According to revPBE, PbCaTi2O6 in Cmcm, No. 63 has a theoretical E_g^dir of 1.365 eV.
At the rVV10 level, Au2Bi2PNCl2 in R3m, No. 160 (at 3 GPa) shows an atomic volume of 23 A^3/atom.
Experimentally, Lu2Si2O7 (C2/m) has an optical gap of 7.15 eV (10 K, exciton peak in synchrotron VUV luminescence excitation). According to PBEsol0, β-Lu2Si2O7 has a theoretical E_g of 7.0 eV.
At the PBE+D3(BJ) level, LiAg2SbI6 in P4/m, No. 83 shows an enthalpy of formation of -0.4 eV atom⁻¹.